ordered W0.5Mo0.5O3 [Pmc21, #26] by rVV10 -> bulk modulus B0 65 GPa
AlGaNAs [R3m, #160] by PBEsol -> cell length a 3.570 angstrom, lattice parameter c 17.95 angstrom, volumetric mass density 4.668 g/cm³, average distance from each atom to its closest neighbor 2.060 angstrom, minimum nearest-neighbour distance 1.878 angstrom
t-ZrO2, (100) face, 3.6 Å thick layer by HSE06@PBE -> calculated band gap 5.4 eV [measured: bulk ZrO2 (tetragonal, P42/nmc): band gap 5.8 eV]
PtSeTe [P3m1, #156] by LDA (remark: doubtful) -> density of states within about 0.4 eV of the Fermi energy 0.335 states/eV per atom
Ga2In2Te2SeS [Cm, #8] by MACE-MPA-0+D3(BJ) (machine-learned potential) -> Hill-averaged shear modulus GH 14.37 GPa, Hill-averaged Young's modulus 36.54 GPa, highest zone-center phonon frequency of the computed cell 257.3 cm-1, ΔH_mix relative to In4Te2SeS (Cm) and Ga4Te2SeS (Cm) -3.831 meV atom⁻¹, Voigt-Reuss-Hill Poisson ratio ν_VRH 0.271
Hf2ZrSe4S2, sheet by HSE06@PBE -> electron affinity (EA) 4.7 eV
Sn2Ni3Ag2 [C2/m, #12], (001) face, 5.1 Å thick layer by PBE -> specific surface energy 1.0 J/m²
tetragonal HfO2, (100) face, 10.7 Å thick layer by r2SCAN -> ionisation energy 6.0 eV
ordered Ga0.2Al0.8P [I-4, #82], neutral vacant phosphorus site (next to 4 Al), 30-atom simulation cell by LDA (remark: doubtful) -> total spin moment ms of the cell 0.004 μ_B, maximum local spin moment 0.000 μ_B
ordered BiSb0.75As0.25 [R3m, #160] by PBEsol -> calculated band gap 0.0 eV
ordered Mg0.75Zn0.25O [R-3m, #166], (11-20) face, 4.5 Å thick layer by HSE06 -> calculated band gap 2.1 eV
ordered Sn0.5Ge0.25Si0.25 [P3m1, #156] by TPSS -> density of states within about 0.4 eV of the Fermi energy 0.141 states/eV per atom
B3 ZnO, neutral interstitial hydrogen atom, in the oxygen-rich limit, using a cell of 32 atoms by PBE (remark: doubtful) -> E_f 1.0 eV
AlNb2TaCN3 [Pmm2, #25] by LAK -> density of states within about 0.4 eV of the Fermi energy 0.324 states/eV per atom
Mo3TaS8 [Pmm2, #25] by rSCAN -> density of states within about 0.4 eV of the Fermi energy 0.216 states/eV per atom
Sc2BC2, slab cut parallel to the (110) plane, approx. thickness 9 Å, Ga instead of the outermost Sc by PBE -> average distance from each atom to its closest neighbor 1.754 angstrom, thickness between the outermost atoms 7.281 angstrom, distance from a substituted site to the nearest host atom in the film 2.098 angstrom
CrTiCN [R3m, #160], (11-20) face, 8.9 Å thick layer by MACE-MPA-0 (machine-learned potential) (remark: not the ground state) -> specific surface energy 2.3 J/m²
Bi2Sb2S3Te3, neutral vacant tellurium site (site 1 of 3) in a sheet, 20-atom simulation cell by HSE06@PBE (remark: doubtful) -> ionisation energy 5.8 eV
HfZr3Si4Se2S2 [I4mm] by PBEsol (remark: doubtful) -> Hill-averaged shear modulus GH 82.96 GPa, Hill-averaged Young's modulus 203.3 GPa, Voigt-Reuss-Hill Poisson ratio ν_VRH 0.225, longitudinal sound velocity vl (polycrystalline) 6.088 km/s, transverse acoustic velocity vT in polycrystalline form 3.625 km/s, Debye temperature from elastic constants 462.5 K
Sn2ZrHfO8 [I-4, #82] by PBE (remark: doubtful: the cell and its end members may not have kept one structure) -> ΔH_mix relative to Hf3ZrO8 (I-42m) and ZrSn3O8 (I-42m) -13.42 meV atom⁻¹
GaTe [R3m], sheet, 4 layers by HSE06@PBE -> calculated band gap 0.9 eV [measured: GaTe (C2/m): band gap 1.67 eV (nanostructure, 4 layers, room-temperature photoluminescence peak)]
ordered In1.5Al0.5O3 [R3, #146], neutral aluminum antisite on the indium site (site 1 of 3), 40-atom supercell, elemental reference states by PBEsol -> E_f -2.8 eV
Pb2TeS [R-3m], (11-20) surface, 8.7 Å film by PBE -> electron affinity (EA) 3.6 eV
ZnS [P42/mnm], (001) surface, 7.6 Å film by PBEsol -> calculated minimum direct band gap 2.626 eV [measured: bulk ZnS (zincblende, F-43m): band gap 3.68 eV (300 K)]
AlNiCoRu [F-43m, #216] by PBEsol (remark: without LO-TO splitting) -> maximum zone-center phonon frequency (no LO-TO splitting) 348 cm-1
ordered Ga0.5Al0.5, slab cut parallel to the (10-10) plane, approx. thickness: 8 Å, orientation: {211} (parent cubic basis), substitution: Zn for outermost Al by PBEsol -> average distance from each atom to its closest neighbor 2.733 angstrom, thickness between the outermost atoms 7.193 angstrom, distance from a substituted site to the nearest host atom in the film 2.676 angstrom
ordered Hf0.5Ti0.5O2 [Cmmm, #65] by optB88-vdW -> calculated band gap 2.2 eV [measured: Hf0.5Ti0.5O2 (orthorhombic, Pbcn): optical gap 3.42 eV (film, as deposited, indirect allowed transition, XPS Hf:Ti 0.48:0.52, optical absorption)]
AlLiS2 [P3m1, #156], (11-20) face, 9.4 Å thick layer by PBEsol+D3 -> calculated band gap 2.2 eV
HfN [P63/mmc, #194], ε_biaxial = -3%, strain plane (0001) by PBE -> cell length a 3.056 angstrom, lattice parameter c 5.535 angstrom
NaBiS2 [R-3m] by PBE -> volume per atom 24 A^3/atom
Zr2CN [R-3m, #166], (11-20) face, 6.5 Å thick layer by PBEsol -> average distance from each atom to its closest neighbor 2.155 angstrom, film thickness (nucleus to nucleus) 4.777 angstrom, minimum nearest-neighbour distance 2.134 angstrom
TaNbAsP [Imm2], Sn substituting for As, 11.1% Sn by LDA -> density of states within about 0.4 eV of the Fermi energy 0.275 states/eV per atom